{"formula": "Ru2Cu3", "sg": "R-3m", "case": "-1.5% biaxial strain in the (0001) plane", "xc": "CHGNet 0.3.0 (machine-learned potential)", "atomic volume [A^3/atom]": 12.8}
{"formula": "MgZn2Se3", "sg": "P3m1, no. 156", "xc": "PBEsol", "calculated density [g/cm³]": 4.591, "mean nearest-neighbour distance [Å]": 2.460, "cell length a [Å]": 4.050, "lattice constant c [Å]": 9.981, "average nearest-neighbor distance at the 4-coordinate Se site [Å]": 2.486}
{"formula": "Zr2SSe2Te", "sg": "Cm, no. 8", "xc": "vdW-DF-C09", "remark": "doubtful", "average DOS within approximately ±0.2 eV of the Fermi level [states/eV per atom]": 0.116}
{"formula": "Pb3Si7", "sg": "R3m, no. 160", "xc": "revTPSS", "average DOS within approximately ±0.2 eV of the Fermi level [states/eV per atom]": 0.086}
{"formula": "Sb4S3SeTe2", "case": "sheet, -2.4% uniaxial strain in its plane, at right angles to a shortest lattice vector", "xc": "PBEsol", "remark": "doubtful", "ionization potential [eV]": 5.20}
{"formula": "3R-AgInO2", "xc": "HSE03", "calculated Eg (direct) [eV]": 2.329, "experiment": "smallest direct gap 3.0 eV (3-layer polytype, powder, diffuse reflectance)"}
{"formula": "PtSSe", "case": "2D form", "xc": "WC", "calculated band-gap energy [eV]": 1.48}
{"formula": "gamma-Ge3N4", "sg": "Fd-3m", "xc": "HSE06", "calculated band-gap energy [eV]": 3.23}
{"formula": "Fe7Ni", "sg": "C2/m, no. 12", "xc": "LDA", "total magnetic moment per atom [Bohr magnetons per atom]": 1.81}
{"formula": "ordered AlAs0.5Sb0.5", "sg": "Pmn21, no. 31", "xc": "PBEsol", "atomic volume [A^3/atom]": 25.9}
{"formula": "Cu4Zn", "sg": "P-6m2, no. 187", "xc": "PBE", "cell length a [Å]": 2.615, "lattice constant c [Å]": 21.01, "calculated density [g/cm³]": 8.527, "mean nearest-neighbour distance [Å]": 2.577, "min. Zn–1NN distance [Å]": 2.615, "longest Zn bond length in the first coordination shell [Å]": 2.626}
{"formula": "cubic SrZrO3", "sg": "Pm-3m", "xc": "rigid-ion Morse (force field)", "atomic volume [A^3/atom]": 14.4, "experiment": "SrZrO3 (Pnma): volume 13.79 Å³/atom (diffraction)"}
{"formula": "PtCuAl4", "sg": "P4/mmm, no. 123", "case": "under 6 GPa", "xc": "PBE", "atomic volume [A^3/atom]": 16.3}
{"formula": "BaSrTi2O6", "sg": "P4/mmm, no. 123", "case": "+0.75% [001] uniaxial strain", "xc": "revPBE", "calculated Eg (direct) [eV]": 1.981, "experiment": "BaSrTi2O6 (alloy, Pm-3m): smallest direct gap 3.96 eV (film, optical transmittance)"}
{"formula": "TiMo2NbO8", "sg": "Immm, no. 71", "case": "at the lattice parameters of TiV2NbO8", "xc": "optB88-vdW", "average DOS within approximately ±0.4 eV of the Fermi level [states/eV per atom]": 0.463}
{"formula": "Ti3VC2N2", "sg": "R-3m", "case": "+1.6% uniaxial strain along [0001], other dimensions held", "xc": "PBE", "mean nearest-neighbour distance [Å]": 2.123, "min. C–1NN distance [Å]": 2.110, "longest C bond length in the first coordination shell [Å]": 2.129}
{"formula": "Li2GaPTe", "sg": "P4/mmm, no. 123", "xc": "PBEsol", "average DOS within approximately ±0.2 eV of the Fermi level [states/eV per atom]": 0.254}
{"formula": "monoclinic HfO2", "sg": "P21/c, no. 14", "case": "uniaxial ε_[010] = +3%, ε⊥ = 0", "xc": "vdW-DF-cx", "me* [m₀]": 1.25}
{"formula": "LiBe2Ge2", "sg": "P4/nmm, no. 129", "xc": "r²SCAN", "atomic volume [A^3/atom]": 14.4}
{"formula": "CuPt-ordered InP0.5As0.5", "sg": "R3m, no. 160", "case": "+1% [0001] uniaxial strain", "xc": "PBE", "lowest zone-center optical phonon frequency (negative if imaginary) [cm⁻¹]": 48.52}
{"formula": "Ni2Ge3", "sg": "P-3m1", "xc": "PBE", "average DOS within approximately ±0.2 eV of the Fermi level [states/eV per atom]": 0.548, "direction-averaged Drude plasma frequency [eV]": 6.470, "bare in-plane plasma frequency ωp,ab [eV]": 6.398, "bare c-axis plasma frequency ωp,c [eV]": 6.611, "mean ρ0 × λ over crystal directions [10⁻¹⁶ Ω m²]": 8.300, "ρ0λ within the basal plane [10⁻¹⁶ Ω m²]": 8.495}
{"formula": "cubic perovskite BaSnO3", "case": "-0.5% [001] uniaxial strain", "xc": "PBE", "calculated density [g/cm³]": 6.907, "mean nearest-neighbour distance [Å]": 2.261, "min. Sn–1NN distance [Å]": 2.082, "longest Sn bond length in the first coordination shell [Å]": 2.095, "mean strain normal to the load axis [%]": 0.115, "experiment": "unstrained BaSnO3 (Pm-3m): density 7.24 g/cm³"}
{"formula": "Na4AuCuP2", "sg": "C2/m, no. 12", "case": "biaxial ε∥ = +3%, (100) plane", "xc": "PBE", "me* [m₀]": 0.20}
{"formula": "SiC", "sg": "P63/mmc, no. 194", "xc": "PBEsol", "average DOS within approximately ±0.2 eV of the Fermi level [states/eV per atom]": 0.114, "ΔE relative to P63mc (form 1) [meV/atom]": 712.1}
{"formula": "KBiHf2O6", "sg": "Pmm2", "xc": "r²SCAN", "remark": "doubtful: it includes the strain energy of another functional's geometry", "formation energy per atom [eV/atom]": -2.97}
{"formula": "IrCu", "sg": "P-6m2, no. 187", "case": "at the lattice parameters of CoCu", "xc": "BLYP", "average DOS within approximately ±0.2 eV of the Fermi level [states/eV per atom]": 0.940, "average vF [10⁵ m/s]": 3.761}
{"formula": "ilmenite-type NaNbO3", "sg": "R-3, no. 148", "xc": "HSE06@PBE", "calculated Eg (direct) [eV]": 6.104, "experiment": "NaNbO3 (Pbcm): smallest direct gap 4.45 eV (295 K, spectroscopic ellipsometry)"}
{"formula": "Pb2ZrTiO6", "sg": "P4/mmm", "xc": "PBE", "calculated Eg (direct) [eV]": 2.265}
{"formula": "AuCu3O2", "sg": "R-3m", "xc": "PBEsol", "formation energy per atom [eV/atom]": -0.29}
{"formula": "FeNiP", "sg": "P-62m", "xc": "LDA", "total magnetic moment per atom [Bohr magnetons per atom]": 0.39}
{"formula": "Li2CdSnS4", "sg": "I-42m, no. 121", "xc": "PET-OMat-S+D3(BJ) (machine-learned potential)", "single-crystal elastic constant C44 [GPa]": 20.97, "Poisson's ratio (Hill)": 0.331, "longitudinal acoustic velocity (polycrystalline average) [km/s]": 4.282, "S-wave velocity of the polycrystalline material [km/s]": 2.155, "Debye characteristic temperature from elastic data [K]": 256.6}
{"formula": "spinel MgCo2O4", "case": "Fd-3m symmetry before optimization", "xc": "PBE", "calculated band-gap energy [eV]": 0.90}